{"compound": "HgSrO2", "space_group": "Pnnm, #58", "observed": "HgSrO2 (P3221): volume 20.14 Å³/atom (diffraction)", "method": "DFT-r2SCAN", "volume [Å³ per atom]": 17.8}
{"compound": "NpSrF6", "space_group": "P2_1/m, #11", "method": "DFT-r2SCAN", "volume [Å³ per atom]": 13.7}
{"compound": "Cr2NaO3", "space_group": "P-3m1, #164", "method": "DFT-r2SCAN", "volume [Å³ per atom]": 10.3}
{"compound": "SnLuLi", "space_group": "F-43m, #216", "method": "DFT-r2SCAN", "volume [Å³ per atom]": 27.2}
{"compound": "Zn2Pb3F10", "space_group": "Immm, #71", "system": "no spin", "method": "DFT-r2SCAN", "volume [Å³ per atom]": 15.0}
{"compound": "SnTi2Mg", "space_group": "Fm-3m, #225", "method": "DFT-r2SCAN", "volume [Å³ per atom]": 18.5}
{"compound": "GdLiN2H2", "space_group": "R-3m, #166", "method": "r²SCAN+rVV10", "volume [Å³ per atom]": 9.7}
{"compound": "RbCu3O4", "space_group": "P4/mmm", "method": "DFT-r2SCAN", "volume [Å³ per atom]": 16.1}
{"compound": "Hf5Sc2O13", "space_group": "P1, #1", "method": "DFT-PBE", "volume [Å³ per atom]": 11.6}
{"compound": "Sr2ZnO2Cl2", "space_group": "I4/mmm", "method": "HSEsol", "volume [Å³ per atom]": 17.5}
{"compound": "Ta4V8H5", "space_group": "P-6m2", "method": "DFT-r2SCAN", "volume [Å³ per atom]": 11.4}
{"compound": "La2C2Te", "space_group": "C2/m", "method": "DFT-r2SCAN", "volume [Å³ per atom]": 23.7}